Calculated properties

RbNaF2 [P4/mmm]
functional: r²SCAN
calculated Eg: 5.53 eV

VSi2, (0001) slab, ~8 Å thick
functional: PBEsol
calculated Eg: 0.00 eV

Cs5Sr2Sb3 [I4/mmm], (100) surface, 5.9 Å film
functional: PBEsol
calculated Eg: 0.40 eV

InTe [P6_3/mmc, no. 194], nanosheet, 1-layer
functional: HSE06@PBE
calculated Eg: 2.21 eV
expt.: InTe (P63/mmc): band gap 1.8 eV (film, 2 layers, scanning tunnelling spectroscopy)

TiHf2C3 [Immm, no. 71]
functional: PW91
calculated Eg: 0.00 eV

ScGaAl2N4 [P-42m]
functional: revPBE
calculated Eg: 3.07 eV

AlLaH6 [R-3m, no. 166]
functional: HSE06@PBE
calculated Eg: 3.45 eV

In2AlGaP3As [Amm2]
functional: HSEsol
calculated Eg: 1.50 eV

PtZn [C2/m]
functional: PBE
calculated Eg: 0.00 eV

InP, (110) slab, ~10 Å thick
functional: HSE06@PBE
calculated Eg: 1.68 eV

SnHgNa2 [F-43m, no. 216], (110) slab, 5.1-Å-thick slab
functional: PBE
calculated Eg: 0.00 eV

Si3GeO8 [P3m1, no. 156]
functional: PBEsol0
calculated Eg: 7.40 eV

wurtzite BP [P63mc], (10-10) surface, 13.9 Å film
functional: PBE
calculated Eg: 0.51 eV
expt.: bulk BP (F-43m): band gap 2.0 eV (298 K)

Bi2O2Se [I4/mmm, no. 139]
functional: HSEsol
calculated Eg: 1.07 eV

MoWSTe3 [Pm, no. 6]
functional: HSE06@PBE
calculated Eg: 1.02 eV

2H-AlN
functional: LDA
calculated Eg: 4.24 eV
expt.: band gap 6.2 eV (wurtzite, 298 K)

Hf5CP2N2 [Cm, no. 8]
functional: PBEsol
calculated Eg: 0.00 eV

AlIn2GaAs3P [Cm]
functional: GW (G0W0@PBE)
calculated Eg: 1.07 eV

Ga3P2As [P3m1, no. 156], (11-20) slab, 7.9-Å-thick slab
functional: HSE06@PBE
calculated Eg: 1.86 eV

Mn2B [I4/mcm, no. 140], (101) slab, 8.0-Å-thick slab
functional: BLYP
remark: doubtful
calculated Eg: 0.00 eV
expt.: bulk Mn2B (phase not stated): band gap 0 eV (a metal, no gap)

CsBrF6 [R-3], (11-20) surface, 4.0 Å film
functional: PBE
calculated Eg: 3.73 eV

Hf5C2N3 [I4/mmm], (110) surface, 4.5 Å film
functional: PBE
calculated Eg: 0.00 eV

BiSb3Te6 [Pm, no. 6]
functional: HSE06
calculated Eg: 0.24 eV
expt.: BiSb3Te6 (alloy, R-3m): band gap 0.17 eV (FTIR absorption edge)

HgCdSSe [P3m1, no. 156]
functional: HSE03
calculated Eg: 0.62 eV

ZrS2 [P6_3/mmc, no. 194]
functional: vdW-DF
calculated Eg: 0.40 eV
expt.: ZrS2 (phase not stated): band gap 1.7 eV (bulk)

Ru3Re [P6_3/mmc, no. 194], (0001) slab, 4.3-Å-thick slab
functional: RPBE
calculated Eg: 0.00 eV

MoWS2Se2 [Cm, no. 8], nanosheet, 1-layer
functional: PBE+D3(BJ)
calculated Eg: 1.64 eV
expt.: MoWS2Se2 (alloy, P63/mmc): optical gap 1.74 eV (nanostructure, UV-Vis absorbance)

Cd2SeTe [P3m1, no. 156], (11-20) slab, 6.7-Å-thick slab
functional: HSE06@PBE
calculated Eg: 2.44 eV

Ti2N2O [Cc, no. 9], (010) slab, 7.7-Å-thick slab
functional: PBE
calculated Eg: 1.73 eV

AlInAsSb [P3m1, no. 156], (11-20) slab, 6.4-Å-thick slab
functional: LDA
calculated Eg: 0.38 eV

zinc-blende GaSb [F-43m], (110) surface, 12.8 Å film
functional: HSE06@PBE
calculated Eg: 0.96 eV
expt.: bulk GaSb (zincblende, F-43m): band gap 0.75 eV (300 K, direct)

Al3P2As [Pmn2_1, no. 31], (100) slab, 3.9-Å-thick slab
functional: HSE06@PBE
calculated Eg: 2.94 eV